DFT results

Formula & Symmetry & Case & Theory & Volume per atom [Å³/atom] & experiment \\
\hline
tetragonal Ga₂Fe₂Te₅ & P4̄ & - & r²SCAN+rVV10 & 28.4 & - \\
orthorhombic Hg₂Cu₂SiSe₅ & C222₁ & - & r²SCAN+rVV10 & 23.4 & - \\
triclinic FeBi₂O₅ & P1 & - & r²SCAN+U+rVV10 & 13.1 & - \\
orthorhombic ReHfBa₂N₅ & Pbcn & - & DFT (r2SCAN) & 17.2 & - \\
orthorhombic Ni₇Co₃La₂ & Pmma & - & DFT (r2SCAN) & 14.3 & - \\
monoclinic Mo₂SnO₆ & P2₁/c & - & r²SCAN+U+rVV10 & 11.7 & - \\
tetragonal AgRu₂P₃ & P4₂/mmc & - & r²SCAN+rVV10 & 15.1 & - \\
orthorhombic V₂ZrO₅ & Cmcm & - & r²SCAN+U & 12.4 & - \\
orthorhombic AlMn₃As₃ & C222₁ & - & r²SCAN+rVV10 & 21.1 & - \\
tetragonal VCrOI₂ & P4₂/mmc & - & DFT (r2SCAN) & 24.8 & - \\
Ca2Ag2O3 & Pmm2 & no spin & DFT (r2SCAN) & 14.9 & - \\
trigonal S & P3₁21 & - & r²SCAN+rVV10 & 24.8 & S (Fddd): volume = 25.76 Å³/atom (298 K, diffraction) \\
orthorhombic Tc₃Sr₂BaO₉ & Imma & - & hybrid DFT (HSE06) & 12.5 & - \\
monoclinic IrBiO₃ & Cc & - & r²SCAN+rVV10 & 13.7 & - \\
Co8Ni5 & R-3m & - & DFT (r2SCAN) & 10.9 & - \\
cubic Fe₅GeO₈ & F4̄3m & - & DFT (r2SCAN) & 10.5 & - \\
FeNi5Ge3 & Pnma & - & DFT (r2SCAN) & 11.7 & - \\
orthorhombic NbAlPtO₆ & Pna2₁ & - & DFT (r2SCAN) & 11.5 & - \\
tetragonal GaScO & P4/nmm & - & DFT (r2SCAN) & 16.0 & - \\
monoclinic Hg₂GeBi₄ & Pm & - & r²SCAN+rVV10 & 31.5 & - \\
Cr4WO12 & C2/c & - & r²SCAN+U & 15.5 & - \\
Ni2GeTe5 & P3m1 & - & r²SCAN+rVV10 & 23.9 & - \\
monoclinic Mn₄SiB₂ & C2/m & - & DFT (r2SCAN) & 10.0 & - \\
tetragonal Ni₄Ta₂Ca & I4/mmm & - & DFT (r2SCAN) & 15.1 & - \\
triclinic Sn₂Ag₈La₂O₁₁ & P1 & - & r²SCAN+rVV10 & 15.2 & - \\
monoclinic Ni₂P₂O₇ & C2/c & - & r²SCAN+U & 10.9 & Ni2P2O7 (P21/c): volume = 10.42 Å³/atom (diffraction) \\
Fe2AlSn & P4/nmm & - & DFT (r2SCAN) & 16.2 & - \\
cubic In₂Pt & Fm3̄m & - & DFT (r2SCAN) & 21.9 & volume = 21.48 Å³/atom (diffraction) \\
monoclinic Ca₂SiO₄ & C2/c & - & DFT (r2SCAN) & 12.8 & Ca2SiO4 (P21/c): volume = 12.33 Å³/atom (diffraction) \\
orthorhombic SnAu₂Cs₂ & Fdd2 & - & HSEsol & 36.2 & - \\
AlB3C3 & C2/m & - & DFT (r2SCAN) & 8.9 & - \\
triclinic SO & P1 & - & r²SCAN+rVV10 & 19.9 & - \\